Simulation summary

Bi2 Se1 Te2, freestanding sheet
functional: DFT (LDA)
theoretical minimum direct band gap: 1.210 eV

Y2O3 (space group Pbcn), on the lattice of In2O3
functional: HSE06@PBE
theoretical minimum direct band gap: 6.321 eV
expt.: unstrained Y2O3 (Ia-3): band gap 5.5 eV

B1 calcium sulphide
functional: DFT (LDA)
theoretical minimum direct band gap: 2.843 eV
expt.: smallest direct gap 5.34 eV (NaCl type, single crystal, 2 K, direct gap at X point)

Mo1 S1 Te1, freestanding sheet, strained +1.5% along both in-plane axes
functional: HSE06@PBE
theoretical minimum direct band gap: 1.847 eV

S1 Se1 Sn2 (space group Pmn2₁, no. 31), +2% (010) biaxial strain, out-of-plane dimension fixed
functional: HSEsol
theoretical minimum direct band gap: 1.449 eV

TlBiTe2 (space group R-3m)
functional: PBE0@PBE
theoretical minimum direct band gap: 1.201 eV

Hf3 S4 Se2 (space group P3̄m1, no. 164), strained +0.75% in shear between [0001] and [11̄00]
functional: HSEsol
theoretical minimum direct band gap: 1.678 eV

Al1 H1 S2 (space group Pnma, no. 62)
functional: HSE06@PBE
theoretical minimum direct band gap: 4.643 eV

cadmium metastannate (CdSnO₃) (space group R3c, no. 161)
functional: HSE06@PBE
theoretical minimum direct band gap: 2.328 eV
expt.: CdSnO3 (Pnma): band gap 3.0 eV (powder)

Sr3ZrTi2O9 (space group P4/mmm)
functional: PBEsol0
theoretical minimum direct band gap: 4.323 eV

YScN2 (space group P-4m2)
functional: DFT-PBEsol
theoretical minimum direct band gap: 1.929 eV

cesium lead trichloride (CsPbCl₃) (space group R3m, no. 160), biaxial ε_∥ = -1%, (0001) plane
functional: GW (G0W0 from PBE)
theoretical minimum direct band gap: 3.244 eV